[DFT (r2SCAN)] Ni6CuAg2In3 (space group P-6m2): cell volume per atom = 16 Å³ per atom
[SevenNet-0+D3(BJ) (machine-learned potential)] SnPtS2Se2 (space group C2/m): ΔEf = -0.4 eV/atom
[PBE+D3(BJ)] YBiSSe2 (space group R3m), atomically thin sheet, thickness 1 layer (remark: doubtful): electron affinity = 4.2 eV
[MACE-MPA-0 (machine-learned potential)] Mg3CdZn2O6 (space group P3m1), Ag on the Mg site (site 3 of 3), site fraction 1/9: substitution energy E_sub = 5.5 eV
[DFT (PBE)] ordered PbS0.5Se0.5 (space group Pmmn), N on the Se site, site fraction 1/8 (remark: doubtful): substitution energy E_sub = 3.4 eV
[DFT-LDA] Ga2AlAs3, (11-20) film, about 8 Å thick ({110} on the underlying cubic axes), with N for the outermost As: valence band maximum below the vacuum level = 5.0 eV
[MACE-MPA-0+D3(BJ) (machine-learned potential)] In3GaSb4 (space group P-43m): vL (polycrystal) = 3.578 km/s, isotropic aggregate VS = 1.824 km/s, Debye temperature from elastic wave velocities = 189.4 K
[DFT (PBEsol)] Si2CGe (space group P-4m2), (100) surface, 15.6 Å film (remark: doubtful): workfunction = 4.4 eV
[LDA (VWN)] skippenite (Bi2Se2Te) (space group R-3m), sheet, 3 layers: calculated E_gap = 0.5 eV [expt.: bulk Bi2Se2Te (alloy, R-3m): band gap 0.25 eV (ARPES at 10-80 K)]
[DFT-LDA] vanadium(IV) selenide (space group P-3m1), As on the Se site, 1-in-16 doping, with +1.5% equibiaxial strain parallel to (0001) (remark: doubtful: it includes the strain energy of another functional's geometry): substitution energy E_sub = 1.0 eV
[EAM (force field)] AgW3 (space group Fm-3m) (remark: doubtful: the cell is unstable against strain in DFT): bulk modulus B0 = 283 GPa
[DFT-LDA] ordered GeS0.75Se1.25(100) slab (space group C2), 15.3-Å-thick slab: valence band maximum below the vacuum level = 5.8 eV
[DFT-LDA] BAlAsBi(11-20) slab (space group R3m), 7.9-Å-thick slab: electron affinity = 4.3 eV
[EAM (force field)] Fe2PtNi (space group Pmmm): cell volume per atom = 12 Å³ per atom
[PET-OMAD-S+D3(BJ) (machine-learned potential)] ordered As2Se0.5S2.5, atomically thin sheet: mixing energy relative to isostructural As2Se3 and As2S3 sheets = -2.150 meV per atom
[DFT (PBEsol)] NaLiNb2N4 (space group P2/m): ρ = 5.082 g/cm3, ⟨dNN⟩ = 2.163 Å, average distance from Na to its 6 nearest neighbors = 2.395 Å, average distance from Li to its 6 nearest neighbors = 2.382 Å